Task: estimate the r2SCAN meta-GGA result for SrGeTeS6 [P-31c].
Answer: conduction-band effective mass 0.57 mₑ

Task: estimate the DFT (PBEsol) result for ZnAl2O4 spinel [Fd-3m].
Answer: mass per unit volume 4.587 g/cc, mean NN distance 1.922 Å, lattice parameter a 8.098 Å and ⟨d⟩ from the Zn site to its 4 NNs 1.950 Å
Experimentally, it has a density of 4.62 g/cm³ (gahnite) and a = 8.086 Å (spinel, X-ray diffraction).

Q: What does DFT (PBEsol) give for Mo3InSe3 [P63/m] (-1% biaxial strain parallel to (0001))?
A: The ΔE vs. the undeformed cell is 1.010 meV/atom and the direction-averaged in-plane stress σ_ip (positive for tension) is -0.597 GPa.

Q: What does DFT (PBE) give for GeSi13 [R3m] (-2% biaxial strain parallel to (0001))?
A: The theoretical E_g is 0.4 eV.

Q: What does DFT (PBE) give for cubic perovskite cesium magnesium fluoride?
A: The static ε_r is 8.

Q: What does r²SCAN+rVV10 give for Pb7Bi4Se13 [C2/m] (+1% [100] uniaxial strain)?
A: The hole eff. mass (directional harmonic avg.) is 0.792 mₑ.

Task: estimate the DFT (PBEsol) result for rock salt titanium carbide [Fm-3m] (under 9 GPa pressure).
Answer: mean atomic volume 10 Å3/atom
When TiC (Fm-3m) at ambient pressure is measured, the volume is 10.13 Å³/atom (diffraction).

Q: What does rSCAN give for ordered Sn1.5Si0.5C3 [R3m] (remark: doubtful: it includes the strain energy of another functional's geometry)?
A: The formation energy per atom is 1.4 eV per atom.

Q: What does DFT (PBEsol) give for Pb3SnTi2O9 [Pmm2]?
A: The mass per unit volume is 8.370 g/cc, the mean NN distance is 2.029 Å, the lattice parameter a is 3.957 Å, the lattice parameter b is 11.79 Å, the c lattice constant is 4.167 Å and the ⟨d⟩ from the Sn site to its 6 NNs is 2.051 Å.

Task: estimate the PBE+D3(BJ) result for InVN2Cl2 [Cm].
Answer: lattice parameter a 17.04 Å, lattice parameter b 3.322 Å, c lattice constant 3.976 Å, mass per unit volume 3.905 g/cc, mean NN distance 2.066 Å and conventional-cell β 90.47 °

Q: What does PBE+D3(BJ) give for cubic silver oxide?
A: The mean atomic volume is 18 Å3/atom.
In experiments on it, the volume is 17.98 Å³/atom (diffraction).

Q: What does DFT (PBE) give for wurtzite indium phosphide (under 1 GPa pressure)?
A: The mean atomic volume is 26 Å3/atom.
As measured, InP (F-43m) at ambient pressure has a volume of 25.27 Å³/atom (diffraction).

Q: What does DFT (PBE) give for sodium antimonate [R-3] (at the lattice parameters of NaBiO3)?
A: The conduction-band effective mass is 0.36 mₑ.

Task: estimate the DFT (PBEsol) result for K2WAgBr6 [Fm-3m] (under 2 GPa pressure).
Answer: theoretical E_g 0.0 eV

Q: What does DFT (PBE) give for Ta2V3CN4 [P3m1]?
A: The mean atomic volume is 10 Å3/atom.

Q: What does PET-OMat-S (machine-learned potential) give for YAl4BN6 [P3m1]?
A: The lowest zone-center optical phonon frequency (negative if imaginary) is 18.17 1/cm.

Task: estimate the DFT (PBEsol) result for magnesium tin nitride [P3m1] (at the lattice parameters of MgGeN2).
Answer: bulk modulus B 237 GPa

Task: estimate the DFT (PBE) result for La2YTi3O9 [P-3m1] (under 4 GPa pressure).
Answer: dilatation ΔV/V -2.078 %

Task: estimate the DFT (PBEsol) result for HfTaNb2C4 [C2/m].
Answer: formation energy per atom -0.8 eV per atom

Q: What does PBE+D3(BJ) give for ordered Mg0.5Zn0.5Cl2 [C2/m] (+1.6% biaxial strain parallel to (100))?
A: The conduction-band effective mass is 0.47 mₑ.

Q: What does DFT (PBEsol) give for A15 Zr3Hg?
A: The mean atomic volume is 21 Å3/atom.
When Zr3Hg (Pm-3n) is measured, the volume is 21.48 Å³/atom (diffraction).

Task: estimate the PBE+D3(BJ) result for InBAs2 [R3].
Answer: mass per unit volume 5.205 g/cc, mean NN distance 2.167 Å, lattice parameter a 6.482 Å, c lattice constant 21.74 Å and mean first-shell distance at the As site 2.038 Å

Task: estimate the rev-vdW-DF2 result for MoSeTe [P-6m2] (remark: without LO-TO splitting).
Answer: highest phonon wavenumber at q = 0 (without LO–TO splitting) 330 1/cm

Task: estimate the DFT (PBE) result for RuIrSi4 [P4/mmm] (ε_biax = +2% in the (110) plane, all other strains zero).
Answer: density of states N(E) averaged over approximately E_F ± 0.2 eV 0.581 states/eV per atom and direction-averaged in-plane stress σ_ip (positive for tension) 6.739 GPa